First-principles data

At the r2SCAN level, Zn3PCl2I (space group Pm, no. 6) shows a static ε_r of 9.
According to PET-OMat-S (machine-learned potential), CoCu2 (space group P-62m, no. 189) (remark: without LO-TO splitting) has a highest-frequency Γ mode without LO–TO splitting of 258 cm-1.
At the PBEsol level, Mg3ZnSe4 (space group Amm2) (+2% biaxial strain in the (010) plane) (remark: without LO-TO splitting) shows a highest-frequency Γ mode without LO–TO splitting of 300 cm-1.
At the r2SCAN level, Zr2VN3 (space group Amm2, no. 38) shows a V/N of 11 A^3/atom.
At the TASK level, gamma-germanium(IV) nitride shows a calculated direct gap E_g,dir of 3.352 eV.
According to TASK, NaLi2YP2 (space group P-3m1, no. 164) has a calculated direct gap E_g,dir of 2.334 eV.
According to SCAN+rVV10, Be5STe4 (space group Imm2) has a directionally averaged hole effective mass (harmonic mean) of 0.342 mₑ.
According to r2SCAN+SOC, PtAu2Al (space group I4/mcm, no. 140) (remark: doubtful: it includes the strain energy of another functional's geometry) has an E_form of -0.4 eV per atom.
At the PBEsol level, InAl2N3 (space group I-4m2, no. 119) (external pressure of 10 GPa) shows a frequency of the lowest Γ-point optical mode (negative values denote imaginary frequencies) of 152.6 cm-1, a mean κ_lat (T = 300 K) of 104.2 W/m·K, a κ_L perpendicular to c at 300 K of 130.3 W/m·K and a κ_l,avg (300 K, no isotope scattering) of 105.0 W/m·K.
At the rVV10 level, ZrTiTe4 (space group P2/m) (-1% uniaxial strain along [001]) (remark: without LO-TO splitting) shows a highest-frequency Γ mode without LO–TO splitting of 231 cm-1.
According to HSE06, Ag2BiGaS4 (space group I-4, no. 82) (fixed Ag2BiGaSe4 cell) (remark: without LO-TO splitting) has a highest-frequency Γ mode without LO–TO splitting of 295 cm-1.
According to PET-OMat-S (machine-learned potential), AgCuCdGeSe4 (space group I-4, no. 82) has a c44 of 25.69 GPa, a Poisson's ratio from the Hill-averaged bulk and shear moduli of 0.341, a longitudinal sound velocity v_l (polycrystalline) of 3.712 km s⁻¹, an aggregate shear-wave velocity V_S of 1.822 km s⁻¹ and a Debye temperature Θ_D from the average sound velocity of 206.9 K.
According to r2SCAN+D3(BJ), AlPSeS2 (space group C2/m, no. 12) has an E_form of -0.6 eV per atom.
At the PET-OMAD-S (machine-learned potential) level, ordered Si0.5Sn0.5 (space group P6_3mc, no. 186) (ε_biax = -2% in the (0001) plane) (remark: without LO-TO splitting) shows a highest-frequency Γ mode without LO–TO splitting of 350 cm-1.
According to r2SCAN+rVV10, Sn2Ge2Se3Te (space group Pm, no. 6) (+4.5% uniaxial strain parallel to [010]) has a lattice parameter a of 4.541 angstrom, a lattice constant b of 4.207 angstrom, a c-axis lattice parameter of 11.39 angstrom, a density ρ of 5.704 g/cc, an avg. NN distance r_NN of 2.657 angstrom and a shortest Ge nearest-neighbour distance of 2.538 angstrom.
According to Stillinger-Weber (force field), Hg3S2Te (space group P63mc) has a c44 of 17.67 GPa, a Poisson's ratio from the Hill-averaged bulk and shear moduli of 0.357, a longitudinal sound velocity v_l (polycrystalline) of 3.154 km s⁻¹, an aggregate shear-wave velocity V_S of 1.486 km s⁻¹ and a Debye temperature Θ_D from the average sound velocity of 164.8 K.
At the PBEsol level, SrH2CaO2BrCl (space group Cm, no. 8) (remark: doubtful) shows a directionally averaged hole effective mass (harmonic mean) of 1.334 mₑ.
According to PBEsol, Rh4CuAl5 (space group P4/mmm, no. 123) has a B_0 of 193 GPa.
At the r2SCAN level, Ba2CoAl (space group R3m, no. 160) (fixed Ba2CoGa cell) (remark: without LO-TO splitting) shows a highest-frequency Γ mode without LO–TO splitting of 275 cm-1.
According to HSE12s, NiSn4 (space group Fmmm, no. 69) has a V/N of 23 A^3/atom.
At the HSE06 level, Cd2Hg2STe3 (space group P3m1, no. 156) (remark: doubtful: the gap is so narrow that the bands may be inverted) shows a directionally averaged hole effective mass (harmonic mean) of 0.101 mₑ.
At the MACE-MPA-0 (machine-learned potential) level, Ga2Y2BN5 (space group Imm2, no. 44) (remark: without LO-TO splitting) shows a highest-frequency Γ mode without LO–TO splitting of 781 cm-1.
At the HSE06 level, In2Ga2As3P (space group C2) shows a ΔE_mix vs. I-42d InGaP2 and I-42d InGaAs2 of 3.353 meV per atom.
According to r2SCAN+D3(BJ)-ATM, SiGe3N4O2 (space group P1, no. 1) has a mean electronic dielectric constant ε_∞ of 3.816 and an orientationally averaged refractive index in the long-wavelength limit of 1.953.
According to PBEsol+DMFT, Sr2CoAuP2 (space group P-6m2, no. 187) has a calculated VBM–CBM gap of 0.0 eV.
According to HSE06, HfNb3Sn2 (space group Amm2, no. 38) has a V/N of 20 A^3/atom.
According to r2SCAN, GeSiN2O (space group Cm, no. 8) (ε_biax = +1% in the (001) plane) has a calculated direct gap E_g,dir of 4.319 eV.
According to r2SCAN+D3(BJ), ordered ZrS1.5Te0.5 (space group P3m1, no. 156) has a V/N of 25 A^3/atom.
At the PET-MAD-S 1.6 (machine-learned potential) level, zinc cyanamide (space group R-3m, no. 166) shows a V/N of 11 A^3/atom. In the lab, ZnCN2 (I-42d) shows a volume of 13.16 Å³/atom (293 K, diffraction).
At the r2SCAN level, Rh2Cd3AuZn6 (space group I4mm, no. 107) shows a DOS within ~0.4 eV of E_F of 0.295 states/eV per atom and an ω_max(Γ) of the simulation cell of 230.7 cm-1.
At the r2SCAN level, GeC2N4 (space group Pn-3m, no. 224) (fixed SiC2N4 cell) (remark: without LO-TO splitting) shows a highest-frequency Γ mode without LO–TO splitting of 2659 cm-1.
At the r2SCAN level, HfTiSi2C4 (space group P3m1, no. 156) shows a lattice parameter a of 3.240 angstrom, a c-axis lattice parameter of 10.89 angstrom, a density ρ of 5.545 g/cc and an avg. NN distance r_NN of 1.949 angstrom.